Computed values

crystal & space group & system & method & calculated bandgap [eV] & experiment \\
\hline
Al1 In1 P1 Sb1 & P3m1 & - & mBEEF & 0.2 & - \\
K1 Lu1 O2 & P6$_3$/mmc & - & HSE06 & 5.3 & - \\
Hf1 Ru3 Sc2(101) surface & P4/mmm & t$_{film}$ = 6.0 Å & HSE12 & 0.0 & - \\
Pb6STe5 & P-3m1 & (10-10) surface, 3.9 Å film & HISS+SOC & 0.5 & - \\
Mo1 Te2 & P-6m2 & - & HSE12 & 1.6 & Mo1 Te2 (P63/mmc): band gap = 0.94 eV (room-temperature photoluminescence) \\
SrFeB & P4/nmm & (100) surface, 7.4 Å film & HSEsol & 0.0 & - \\
Cs1 Pd1 Rb1 Se2(100) surface & Imm2 & t$_{film}$ = 15.3 Å & HSE06 & 0.4 & - \\
Sc2SbS & R3m & - & HSE06 & 0.0 & - \\